Computed values

As measured, TeO3 (R-3c) at ambient pressure has a volume of 11.27 Å³/atom (diffraction).
Task: estimate the PBE+D3(BJ) result for β-TeO₃ (at 15 gigapascals).
Answer: V/N 10.9 Å³ per atom

Q: What does PET-MAD-S 1.6 (machine-learned potential) give for PtCu2 (space group P-3m1) (+0.5% biaxial strain in the (0001) plane)?
A: The V/N is 13.1 Å³ per atom.

Task: estimate the rev-vdW-DF2 result for WMo2ReS8 (space group Pmm2).
Answer: V/N 17.8 Å³ per atom

Task: estimate the DFT (PBE) result for Li₂Cr₃NbO₈ (space group R3̄m) (remark: not the ground state).
Answer: V/N 10.7 Å³ per atom

Task: estimate the MACE-MPA-0 (machine-learned potential) result for SnGeO₃ (space group Cm).
Answer: V/N 14.7 Å³ per atom

Q: What does DFT-LDA give for WTi₂VS₈ (space group Cmm2) ((001) in-plane biaxial strain of +1.2%)?
A: The V/N is 18.1 Å³ per atom.

In the lab, unstrained CuGaO2 (R-3m) shows a volume of 11.32 Å³/atom (diffraction).
Task: estimate the r2SCAN+D3(BJ) result for 2H-CuGaO₂ ((0001) in-plane biaxial strain of +2%).
Answer: V/N 11.1 Å³ per atom

Measurements on Se (P21/c) find a volume of 29.25 Å³/atom (150 K, diffraction).
Q: What does PET-MAD-S 1.6 (machine-learned potential) give for Se (space group C2/m)?
A: The V/N is 23.3 Å³ per atom.

Q: What does DFT (PBEsol) give for Hg8SSe3Te4 (space group C2/m)?
A: The V/N is 24.6 Å³ per atom.

Q: What does DFT (PBE) give for Zr₃Ti₂NiSb₃ (space group P6₃/mcm)?
A: The V/N is 19.6 Å³ per atom.

Q: What does EAM (force field) give for Pt₂Al₃ (space group P3̄m1) (at 16 gigapascals)?
A: The V/N is 14.8 Å³ per atom.

Q: What does MACE-MPA-0+D3(BJ) (machine-learned potential) give for Sc₃TaO₇ (space group C222₁) ((010) in-plane biaxial strain of +0.8%)?
A: The V/N is 11.9 Å³ per atom.

Q: What does DFT (PBEsol) give for TiNbV₂N₄ (space group P3m1) ((0001) in-plane biaxial strain of -1.5%)?
A: The V/N is 10.5 Å³ per atom.

Q: What does PET-OMat-S (machine-learned potential) give for SrNi₂As₂ (space group P4/nmm)?
A: The V/N is 17.5 Å³ per atom.

When unstrained Sb (R-3m) is measured, the volume is 30.20 Å³/atom (diffraction).
Task: estimate the DFT (PBEsol) result for rhombohedral Sb (space group R-3m) (-1% uniaxial strain along [11-20]).
Answer: V/N 29.8 Å³ per atom

Experiment gives PbF2 (Fm-3m) a volume of 17.46 Å³/atom (diffraction).
Q: What does PET-OMat-S (machine-learned potential) give for PbF₂ (space group Fm3̄m)?
A: The V/N is 18.0 Å³ per atom.

As measured, Li8GeO6 (P63cm) has a volume of 9.37 Å³/atom (diffraction).
Task: estimate the SevenNet-l3i5 (machine-learned potential) result for Li8GeO6 (space group R-3).
Answer: V/N 8.4 Å³ per atom

Task: estimate the DFT (PBEsol) result for Ir2PtPdSi4 (space group Pm) (-0.8% biaxial strain in the (001) plane).
Answer: V/N 14.3 Å³ per atom

Q: What does PET-MAD-S 1.6 (machine-learned potential) give for CuBiN₂ (space group I4̄2d)?
A: The V/N is 14.5 Å³ per atom.

Q: What does DFT (PBEsol) give for BaSrTi₂O₆ (space group I4mm) ((001) in-plane biaxial strain of +1.2%)?
A: The V/N is 12.4 Å³ per atom.

Task: estimate the DFT (PBEsol) result for FeCoPt₂ (space group Cmmm).
Answer: V/N 13.2 Å³ per atom

Task: estimate the DFT-LDA result for ZnTiWO₆ (space group Cm) (uniaxial strain ε = -1% along [100]).
Answer: V/N 11.3 Å³ per atom

In experiments on BaTiO3 (R3m), the volume is 12.84 Å³/atom (diffraction).
Q: What does rigid-ion Morse (force field) give for rhombohedral BaTiO₃ (space group R3m) (remark: doubtful)?
A: The V/N is 12.8 Å³ per atom.

In experiments on unstrained K2S3 (Cmc21), the volume is 27.08 Å³/atom (diffraction).
Task: estimate the PET-OMAD-S (machine-learned potential) result for K₂S₃ (space group Cmc2₁) ((001) in-plane biaxial strain of -3%).
Answer: V/N 25.3 Å³ per atom